When LaCuAl₄Ge₂ (space group No. 166) is calculated with AM05, the density of states within about 0.2 eV of the Fermi level is 0.202 states/eV per atom. When InMn₂Rh₃ (space group No. 123) (uniaxial strain ∥ [001]: -1.6%) is calculated with LAK, the theoretical band gap is 0.0 eV. When CdFeRh₄Al₂ (space group No. 123) is calculated with PBEsol, the bulk modulus is 204 GPa. When MgZnBiSbN₄ (space group No. 7) (biaxially strained by -1% in the (001) plane) is calculated with HSE06, the theoretical smallest direct gap is 2.245 eV and the median energy of the optical transitions is 5.531 eV. We ran r²SCAN+rVV10 on ordered Sn₀.₂₅Ge₀.₇₅S (space group No. 47) (pressure: 0.5 GPa) and found that its density of states within about 0.2 eV of the Fermi level is 0.025 states/eV per atom. When AuScO2 (space group R-3m) (on the lattice of AgScO2) is calculated with mTASK, the theoretical smallest direct gap is 3.053 eV. When MgTaPd₂ (space group No. 65) is calculated with r2SCAN, the formation energy is -0.4 eV/atom. We ran HSE06 on Cu₃As₂O₈ (space group No. 2) (uniaxial strain ∥ [100]: -2.25%) (remark: not the ground state) and found that its longest distance from As to its first shell of neighbours is 1.716 Å and its mean transverse strain is 0.774 %. When C₁₁H₈BrN₃O (space group No. 2) (pressure: 4 GPa) is calculated with rVV10, the hole mass (harmonic mean over directions) is 1.770 m_e. We ran HSE06 on RbKCuAs (space group No. 11) and found that its lattice constant a is 6.211 Å, its lattice constant b is 6.030 Å, its lattice constant c is 6.699 Å, its density is 3.645 g/cm³, its mean distance to the nearest neighbour is 2.904 Å and its β of the conventional cell is 107.2 °. When H₈N₂ClF (space group No. 216) is calculated with WC, the volume is 7 Å³/atom. We ran HISS on C7H5NS5 (space group P-1) (-0.5% uniaxial strain along [100]) and found that its electron effective mass is 1.56 m_e. When CaCoCu4O6 (space group Pmm2) is calculated with PET-OMat-S (machine-learned potential) (remark: without LO-TO splitting), the highest zone-center phonon is 573 cm-1. We ran PBEsol on Ti4IrCo (space group P4/mmm) (+2.4% shear strain between [100] and [001]) and found that its density of states within about 0.2 eV of the Fermi level is 0.628 states/eV per atom, its spin polarisation near the Fermi level is 2.04 %, its energy relative to the unstrained cell is 2.323 meV/atom and its shear stress is 2.183 GPa. When ordered PbBeS₁.₅Se₀.₅ (space group No. 160) is calculated with MACE-MPA-0+D3(BJ) (machine-learned potential) (remark: doubtful: it relaxed to a cell whose proportions differ from the given one's by over 8%), the volume is 21 Å³/atom. We ran r2SCAN on CdSnSTe (space group No. 10) and found that its mean distance from the Cd site to its 6 nearest neighbours is 2.966 Å. When Ga₂GeO₅ (space group No. 58) (pressure: 10 GPa) is calculated with HSE06, the theoretical smallest direct gap is 4.768 eV. When Li3TaO4 (space group Pmn21) is calculated with HSE06, the theoretical band gap is 7.0 eV. As measured, Li3TaO4 (alloy, Fm-3m) has a band gap of 4.65 eV. We ran PBEsol on MgCu₃S₂Se₂ (space group No. 160) and found that its volume is 19 Å³/atom. When PbPdBN (space group P4/nmm) is calculated with PET-OMat-S (machine-learned potential) (remark: without LO-TO splitting), the highest zone-center phonon is 1275 cm-1. When CdNi2Al (space group P4/mmm) is calculated with HSE06, the theoretical band gap is 0.0 eV. We ran PBEsol on ordered Mo₀.₅W₀.₅Pt₂ (space group No. 12) (biaxially strained by -1.6% in the (100) plane) and found that its volume is 15 Å³/atom. We ran LDA on silver gallium disulfide (space group No. 156) (uniaxial strain ∥ [11-20]: +3%) and found that its volume is 18 Å³/atom. Experiment gives unstrained AgGaS2 (I-42d) a volume of 21.30 Å³/atom (diffraction). We ran r2SCAN on RhPd (space group I41/amd) (+3% uniaxial strain along [001], other dimensions held) and found that its mean distance to the nearest neighbour is 2.726 Å, its shortest distance from Pd to its first shell of neighbours is 2.726 Å and its longest distance from Pd to its first shell of neighbours is 2.768 Å.